## cubic ZnTe (F-43m)
r2SCAN+D3 results
computed smallest direct gap: 1.88 eV
experiment: band gap 2.25 eV (cubic, 300 K)

## orthorhombic SiS2
PBE0 results
computed smallest direct gap: 5.43 eV

## orthorhombic I
optB86b-vdW results
computed smallest direct gap: 1.10 eV
experiment: band gap 1.3 eV

## cotunnite-type SrH2 (Pnma)
r2SCANh results
computed smallest direct gap: 5.00 eV

## orthorhombic YFeO3
PBE0 results
computed smallest direct gap: 4.41 eV
experiment: band gap 2.58 eV

## sapphire (Al2O3), on the r2SCAN structure
G₀W₀@HSE06 results
computed smallest direct gap: 10.00 eV
experiment: band gap 8.8 eV (α, 300 K)

## CuAs2O4 (P42/mbc)
revPBE results
remark: it relaxed far from the starting structure
computed smallest direct gap: 1.10 eV

## tetragonal Ca2MgSi2O7 (P-42_1m)
r2SCANh results
computed smallest direct gap: 6.60 eV

## trigonal RbAg2SbS4 (P3_221), on the r2SCAN+rVV10 structure
PBE0 results
computed smallest direct gap: 2.51 eV

## Ba3Sr2Ti5O15 (C2/m), on the r2SCAN structure
r2SCAN0 results
computed smallest direct gap: 4.43 eV
experiment: Ba0.6Sr0.4TiO3 (alloy, Pm-3m): smallest direct gap 3.55 eV (film, optical transmission)

## monoclinic Li2ZrO3 (C2/c)
r2SCAN+rVV10 results
computed smallest direct gap: 4.47 eV
experiment: smallest direct gap 5.5 eV (powder, UV-vis diffuse reflectance)

## rhombohedral In(OH)3 (R-3), on the r2SCAN structure
QSGW with the vertex results
computed smallest direct gap: 6.77 eV
experiment: In(OH)3 (cubic, Im-3): band gap 4.99 eV (powder, UV-vis diffuse reflectance)

## rocksalt AgCl
HSE06 hybrid DFT results
computed smallest direct gap: 4.42 eV
experiment: smallest direct gap 5.15 eV

## MnPS3 (C2/m)
vdW-DF2 results
computed smallest direct gap: 1.32 eV
experiment: optical gap 2.94 eV (with localised transitions between d levels at lower energies, at 5 K)

## orthorhombic MoBr3 (Pmmn)
r2SCAN+D3 results
computed smallest direct gap: 1.95 eV

## orthorhombic K2PdSe10 (Pbam)
RPBE results
remark: it relaxed far from the starting structure
computed smallest direct gap: 1.27 eV

## Fe2Ge3 (P-4c2)
GGA-PBEsol results
computed smallest direct gap: 0.10 eV

## orthorhombic IrS2 (Pnma), on the r2SCAN structure
CAM-B3LYP results
computed smallest direct gap: 3.75 eV
experiment: optical gap 0.9 eV (300 K, direct)

## Tb4GaSbS9 (Aea2)
LAK results
remark: 4f levels left out
computed smallest direct gap: 2.86 eV
experiment: band gap 2.44 eV (orthorhombic)

## orthorhombic Ag2WO4 (Pnn2), on the r2SCAN structure
r2SCAN0 results
computed smallest direct gap: 3.96 eV
experiment: optical gap 3.22 eV (at an unstated temperature, on a commercial sample)

## α-Li2IrO3 (C2/m)
B3LYP results
computed smallest direct gap: 1.99 eV
experiment: band gap 0.34 eV (optical conductivity onset)

## trigonal Cs3Bi2Br9, on the r2SCAN+rVV10 structure
CAM-B3LYP results
computed smallest direct gap: 5.62 eV
experiment: band gap 2.5 eV

## LBO (LiB3O5) (Pna2_1)
vdW-DF3-opt2 results
computed smallest direct gap: 6.37 eV
experiment: band gap 7.78 eV (298 K, direct)

## 1T-PtS2 (P-3m1)
vdW-DF2 results
computed smallest direct gap: 0.86 eV